DFT results

rhombohedral As2CoMn2Ni (No. 160) | DFT (r2SCAN) | maximum on-site magnetic moment: 3.67 Bohr magnetons | magnetization: 0.95 T | absolute value of the spin polarization at E_F: 84 % | magnetic energy difference ΔE = E_other − E_FM (lowest-energy other order): 62 meV per magnetic atom
tetragonal MgMn2O3SrTe (No. 107) | DFT (r2SCAN) | maximum on-site magnetic moment: 3.87 Bohr magnetons | magnetization: 0.00 T | magnetic energy difference ΔE = E_other − E_FM (lowest-energy other order): -143.8 meV per magnetic atom
cubic CoGeLiV (No. 216) | DFT (r2SCAN) | maximum on-site magnetic moment: 1.53 Bohr magnetons | magnetization: 0.25 T | absolute value of the spin polarization at E_F: 100 %
RbCr2OsO6 (P6322) | r²SCAN+U (remark: the magnetic order is undecided) | maximum on-site magnetic moment: 2.43 Bohr magnetons | magnetization: 0.00 T | magnetic energy difference ΔE = E_other − E_FM (lowest-energy other order): -48 meV per magnetic atom
triclinic BaCo4N2 (No. 2) | DFT (r2SCAN) (remark: the magnetic order is undecided) | maximum on-site magnetic moment: 1.98 Bohr magnetons | magnetization: 0.88 T | absolute value of the spin polarization at E_F: 35 % | magnetic energy difference ΔE = E_other − E_FM (lowest-energy other order): 1 meV per magnetic atom
triclinic Mn2Te5V (No. 2) | r²SCAN+rVV10 | maximum on-site magnetic moment: 4.13 Bohr magnetons | magnetization: 0.49 T | absolute value of the spin polarization at E_F: 66 % | magnetic energy difference ΔE = E_other − E_FM (lowest-energy other order): 28 meV per magnetic atom
ScWGe2 (P21/m) | DFT (r2SCAN) | maximum on-site magnetic moment: 0.40 Bohr magnetons | magnetization: 0.00 T | absolute value of the spin polarization at E_F: 0.00 % | magnetic energy difference ΔE = E_other − E_FM (lowest-energy other order): -6 meV per magnetic atom
FeB (Cmcm) | DFT (r2SCAN) | maximum on-site magnetic moment: 1.99 Bohr magnetons | magnetization: 1.39 T | absolute value of the spin polarization at E_F: 48 % | magnetic energy difference ΔE = E_other − E_FM (lowest-energy other order): 40 meV per magnetic atom [experiment: FeB (Pnma): ordered moment = 1.1 μB (for Fe, 4 K, magnetisation), saturation moment per atom = 0.56 μB (extrapolated to 0 K)]
hexagonal Fe3GdSi2 (No. 194) | DFT (r2SCAN) | maximum on-site magnetic moment: 7.16 Bohr magnetons | magnetization: 0.16 T | absolute value of the spin polarization at E_F: 8 % | magnetic energy difference ΔE = E_other − E_FM (lowest-energy other order): -39.2 meV per magnetic atom
triclinic MoNi2O5 (No. 2) | r²SCAN+U | maximum on-site magnetic moment: 1.68 Bohr magnetons | magnetization: 0.00 T | magnetic energy difference ΔE = E_other − E_FM (lowest-energy other order): -7 meV per magnetic atom
monoclinic NiPd3Se (No. 4) | DFT (r2SCAN) (remark: the magnetic order is undecided) | maximum on-site magnetic moment: 0.09 Bohr magnetons | magnetization: 0.02 T | absolute value of the spin polarization at E_F: 4 % | magnetic energy difference ΔE = E_other − E_FM (lowest-energy other order): 0.0 meV per magnetic atom
monoclinic Co7Ge3 (No. 12) | DFT (r2SCAN) | maximum on-site magnetic moment: 1.95 Bohr magnetons | magnetization: 1.01 T | absolute value of the spin polarization at E_F: 34 % | magnetic energy difference ΔE = E_other − E_FM (lowest-energy other order): 39 meV per magnetic atom
tetragonal CrCuNi2O6 (No. 141) | r²SCAN+U | maximum on-site magnetic moment: 1.58 Bohr magnetons | magnetization: 0.00 T
monoclinic Co2Ge5Mn3 (No. 11) | DFT (r2SCAN) (remark: the magnetic order is undecided) | maximum on-site magnetic moment: 3.80 Bohr magnetons | magnetization: 0.66 T | absolute value of the spin polarization at E_F: 15 % | magnetic energy difference ΔE = E_other − E_FM (lowest-energy other order): -11 meV per magnetic atom
hexagonal MoS6V2 (No. 193) | r²SCAN+rVV10 (remark: the magnetic order is undecided) | maximum on-site magnetic moment: 0.61 Bohr magnetons | magnetization: 0.12 T | absolute value of the spin polarization at E_F: 73 % | magnetic energy difference ΔE = E_other − E_FM (lowest-energy other order): 0.0 meV per magnetic atom
monoclinic Au6NiPd4 (No. 12) | OFR2 (remark: the magnetic order is undecided) | maximum on-site magnetic moment: 0.70 Bohr magnetons | magnetization: 0.00 T | absolute value of the spin polarization at E_F: 0.00 % | magnetic energy difference ΔE = E_other − E_FM (lowest-energy other order): -7 meV per magnetic atom
ZrCrSi (P-62m) | DFT (r2SCAN) | maximum on-site magnetic moment: 2.30 Bohr magnetons | magnetization: 0.45 T | absolute value of the spin polarization at E_F: 15 % | magnetic energy difference ΔE = E_other − E_FM (lowest-energy other order): 53 meV per magnetic atom
orthorhombic CuSnO3 (copper(II) stannate) (No. 73) | r²SCAN+rVV10 | maximum on-site magnetic moment: 0.68 Bohr magnetons | magnetization: 0.00 T | magnetic energy difference ΔE = E_other − E_FM (lowest-energy other order): -9 meV per magnetic atom
orthorhombic InTe3V (No. 62) | r²SCAN+rVV10 (remark: the magnetic order is undecided) | maximum on-site magnetic moment: 2.05 Bohr magnetons | magnetization: 0.16 T | magnetic energy difference ΔE = E_other − E_FM (lowest-energy other order): 2 meV per magnetic atom
CsNa2YAl2V8Si14O46 (P1) | r²SCAN+U+rVV10 (remark: the magnetic order is undecided) | maximum on-site magnetic moment: 1.56 Bohr magnetons | magnetization: 0.04 T | magnetic energy difference ΔE = E_other − E_FM (lowest-energy other order): -8 meV per magnetic atom
monoclinic Fe8O18Ti3 (No. 12) | r²SCAN+U | maximum on-site magnetic moment: 3.93 Bohr magnetons | magnetization: 0.00 T | magnetic energy difference ΔE = E_other − E_FM (lowest-energy other order): -217 meV per magnetic atom
triclinic O6RuY2 (No. 2) | DFT (r2SCAN) | maximum on-site magnetic moment: 0.89 Bohr magnetons | magnetization: 0.00 T | magnetic energy difference ΔE = E_other − E_FM (lowest-energy other order): -14 meV per magnetic atom
ZrMo2O5 (P1) | DFT (r2SCAN) (remark: the magnetic order is undecided) | maximum on-site magnetic moment: 0.97 Bohr magnetons | magnetization: 0.03 T | absolute value of the spin polarization at E_F: 21 % | magnetic energy difference ΔE = E_other − E_FM (lowest-energy other order): 0.0 meV per magnetic atom
rhombohedral CsO14Os3W2 (No. 166) | r²SCAN+U (remark: the magnetic order is undecided) | maximum on-site magnetic moment: 0.64 Bohr magnetons | magnetization: 0.00 T | absolute value of the spin polarization at E_F: 24 %